First-principles data

VMnAlC in P-6m2, no. 187, Sn_{Al} center (next to 6 Al and 6 Mn), x_Sn = 12.5%; GGA-PBE; a 2.913 angstrom; c lattice constant 12.71 angstrom; average distance from the dopant site to its 12 nearest neighbors 2.809 angstrom; change in cell volume per atom 1.867 %
ZrTaN2 in C2/m, no. 12, (010) surface, 7.6-Å-thick slab; GGA-PBEsol; mean distance to the closest neighbouring atom 2.116 angstrom; slab thickness between the outermost nuclei 6.149 angstrom; shortest interatomic contact 1.988 angstrom
InGaP2 in Cm, neutral Ga vacancy (site 1 of 3), 36-atom cell; HSE (remark: doubtful); net magnetic moment of the simulation cell (spin only) 3 Bohr magnetons
AlBNAs in R3m, no. 160, (11-20) surface, 6.5-Å-thick slab; LDA; CBM depth below vacuum 4.0 eV
WSiC2 in R3m, no. 160; GGA-PBE; bulk elastic modulus 221 GPa
Sr3CrN3 in P6_3/m, no. 176, (0001) surface, 7.9-Å-thick slab; GGA-PBE (remark: doubtful); DOS within ~0.2 eV of E_F 0.324 states/eV per atom
Ti3CN2 in P2_1/m, no. 11, (100) surface, 15.7-Å-thick slab; LDA; work function 4.0 eV
Ga2AlSb3 in I-4m2, no. 119, Va_{Sb}× center (next to 4 Ga), biaxially strained by -1% in the (001) plane, cell of 30 atoms; HSE (remark: doubtful: the k-mesh, or the interpolation on it, may be too coarse); net magnetic moment of the simulation cell (spin only) 1 Bohr magnetons; largest atomic spin magnetic moment 0.063 Bohr magnetons
Bi2OS2, Va_{O}× center in a sheet, periodic cell with 20 atoms; r²SCAN; thickness between the outermost atoms 11.13 angstrom; mean outward displacement of first-shell atoms from the defect site 0.009 angstrom; maximum host-atom displacement 0.284 angstrom
AlGa3Te4, freestanding sheet; GGA-PBEsol; CBM depth below vacuum 3.9 eV
CdHgSSe in P3m1, no. 156, (11-20) surface, 4.2-Å-thick slab; HSE; E_vac − E_VBM 6.2 eV
SnSSe in P3m1, no. 156, freestanding sheet, 2-layer stack; HSE06@PBE; computed energy band gap 1.4 eV [experiment: SnSSe (alloy, P-3m1): band gap = 1.59 eV (nanostructure, diffuse reflectance)]
In6SbAs2P3 in P31m, (10-10) surface, 6.5 Å film; r2SCAN+D3(BJ); surface energy γ 0.7 J/m²
WMo3S8 in Pmm2, no. 25, Br_{S} center (site 4 of 4), 1-in-16 replacement; r2SCAN+D3(BJ); a 3.182 angstrom; length of lattice vector b 12.43 angstrom; c lattice constant 5.510 angstrom; average distance from the dopant site to its 3 nearest neighbors 2.648 angstrom; change in cell volume per atom 1.481 %
In4Se3S in Pm, no. 6, freestanding sheet, 2-layer stack; HSE06@PBE (remark: doubtful); E_vac − E_VBM 6.1 eV
InGaSeTe in Cm, no. 8, freestanding sheet, layer number N = 1; PBE+D3(BJ); hole conductivity effective mass (directional harmonic mean) 0.225 m₀